First-principles data

crystal & space group & case & method & remark & result & expt. \\
\hline
Co4SSe3 & Pmn21 & - & LDA & - & volume per atom 15.0 Å^3/atom & - \\
Ti$_{3}$Nb$_{3}$Pt$_{2}$ & R32 & - & r2SCAN & - & power reflection coefficient at 589 nm 69.60 %; refractive index at 589 nm 3.362; extinction coefficient κ (λ = 589 nm) 5.021; refractive index at 193 nm 1.412; extinction coefficient κ (λ = 193 nm) 2.566 & - \\
SrTa2O6 & P4/mmm & - & r2SCAN & - & bulk modulus K 218 GPa & - \\
Cs$_{2}$NiGe$_{2}$O$_{6}$ & C222$_{1}$ & - & r2SCAN & - & magnetic moment per atom 0.18 μ_B/atom & - \\
PbCdSe2 & P3m1 & at 6 GPa & SevenNet-l3i5 (machine-learned potential) & - & volume per atom 30.0 Å^3/atom & - \\
Nb$_{2}$Co$_{5}$NiAl$_{4}$ & I4/mmm & - & r2SCAN & - & elastic stiffness c33 334.2 GPa; elastic stiffness c44 137.6 GPa; Hill-averaged Poisson ratio 0.264; polycrystalline longitudinal elastic wave velocity v$_{l}$ 6.962 km s⁻¹; S-wave velocity of the polycrystalline material 3.945 km s⁻¹; Debye characteristic temperature from elastic data 567.5 K & - \\
CoRh3Cu4Al8 & Imm2 & - & HSE06 & - & calculated band-gap energy 0.00 eV & - \\
2H-BaNiO3 & P63/mmc & -2% biaxial strain in the (11-20) plane & PBEsol+DMFT & - & maximum dynamically screened moment of a d shell in the paramagnetic state 0.013 μ_B; maximum instantaneous local moment of a d shell 1.175 μ_B & - \\
LiCrS$_{2}$ & C2/m & at p = 6 GPa & PBEsol+U & - & magnetic moment per atom 0.00 μ_B/atom & - \\
NaLiGeTeO6 & R3 & +2% biaxial strain in the (0001) plane & PET-MAD-S 1.6 (machine-learned potential) & - & volume per atom 12.0 Å^3/atom & - \\
Ta$_{2}$W$_{3}$TiC$_{6}$ & P4mm & - & SG4 & - & density of states within about 0.4 eV of the Fermi energy 0.385 states/eV per atom & - \\
Cu2CdSnS2Se2 & P1 & P1 order with 50% unlike pairs & PET-MAD-S 1.6 (machine-learned potential) & - & S-wave velocity of the polycrystalline material 2.058 km s⁻¹; Debye characteristic temperature from elastic data 242.6 K & - \\
fcc Pt & - & - & r2SCAN & - & elastic stiffness c44 59.59 GPa; Hill-averaged Poisson ratio 0.410; polycrystalline longitudinal elastic wave velocity v$_{l}$ 4.035 km s⁻¹; S-wave velocity of the polycrystalline material 1.578 km s⁻¹; Debye characteristic temperature from elastic data 214.4 K & C44 = 76.5 GPa (single crystal, 300 K), Poisson's ratio = 0.377, longitudinal speed of sound = 4.075 km/s (fcc), transverse speed of sound = 1730 m/s (293 K), Debye temperature = 240 K (compiled low-temperature limit) \\
ordered Ba$_{0.5}$Ca$_{0.5}$Pb$_{2}$ & Pnma & +4.5% (010) biaxial strain & HSE06 & - & volume per atom 35.9 Å^3/atom & - \\
AuZn$_{2}$Sn & P4/mmm & - & LDA & without LO-TO splitting & top zone-centre optical mode 162 cm-1 & - \\
NaLi$_{3}$Nb$_{4}$O$_{12}$ & Im$\bar{3}$m & - & PBEsol & doubtful & effective mass of electrons 0.38 m0 & - \\
NaLaTi$_{2}$O$_{6}$ & P4/mmm & uniaxial [110] strain of +1.6%, laterally clamped & HSEsol & - & calculated band-gap energy 3.31 eV & - \\
Hf$_{2}$ZrVMn$_{2}$Si$_{4}$ & Cm & [010] axis strained uniaxially by +2.4% & PBEsol & - & strain energy per atom 4.113 meV/atom; stress along the uniaxial loading direction (positive for tension) 3.716 GPa & - \\
NaHoS2 & R-3m & - & r2SCAN & not the ground state & magnetic moment per atom 1.00 μ_B/atom & - \\
Zn$_{2}$CdTe$_{3}$ & Cmc2$_{1}$ & - & LAK & - & effective mass of electrons 0.12 m0 & - \\
ZnAu$_{2}$Ga & P6$_{3}$/mmc & - & r2SCAN & - & volume per atom 17.4 Å^3/atom & - \\
Y$_{2}$FeCo$_{3}$ & R$\bar{3}$m & - & N12 & - & volume per atom 14.9 Å^3/atom & - \\
ZrSeTe & C2 & - & r2SCAN+D3(BJ) & - & density of states within about 0.4 eV of the Fermi energy 0.155 states/eV per atom; energy relative to the ordered C2/m structure 6.396 meV/atom & - \\
PbSnMgTe$_{3}$ & C2/c & C2 ordering, 71% unlike pairs & HSE06 & doubtful: a label or description may not fit the structure that was computed & unit cell dimension a 7.708 Å; unit-cell parameter b 13.34 Å; length of lattice vector c 7.647 Å; ∠(a, c) of the conventional cell 108.8 deg & - \\
SnGe$_{2}$STe$_{2}$ & P$\bar{3}$m1 & at p = 3 GPa & PBEsol & - & density of states within about 0.2 eV of the Fermi energy 0.060 states/eV per atom & - \\
C4H10O & P1 & - & r2SCAN+D3(BJ) & - & effective mass of electrons 1.97 m0 & - \\
RbZn2Cl5 & C2 & - & PBEsol & - & Debye characteristic temperature from elastic data 132.7 K & - \\
triclinic GaAlBe2Si2As6 & No. 1 & - & r2SCAN+D3(BJ) & doubtful: it includes the strain energy of another functional's geometry & formation energy per atom -0.34 eV per atom & - \\
NbNi8 & I4/mmm & - & SevenNet-l3i5 (machine-learned potential) & - & elastic stiffness c44 87.20 GPa; Hill-averaged Poisson ratio 0.348; polycrystalline longitudinal elastic wave velocity v$_{l}$ 5.553 km s⁻¹; S-wave velocity of the polycrystalline material 2.678 km s⁻¹; Debye characteristic temperature from elastic data 397.4 K & - \\
GaBr$_{2}$ & C2/m & at p = 3 GPa & HSE06 & - & calculated band-gap energy 3.40 eV & - \\
Co$_{2}$Pd$_{3}$Ni$_{3}$ & Pm & - & HSE06 & - & calculated band-gap energy 0.00 eV & - \\
HfTiSi$_{2}$O$_{8}$ & P3 & - & MACE-MPA-0 (machine-learned potential) & - & volume per atom 20.6 Å^3/atom & - \\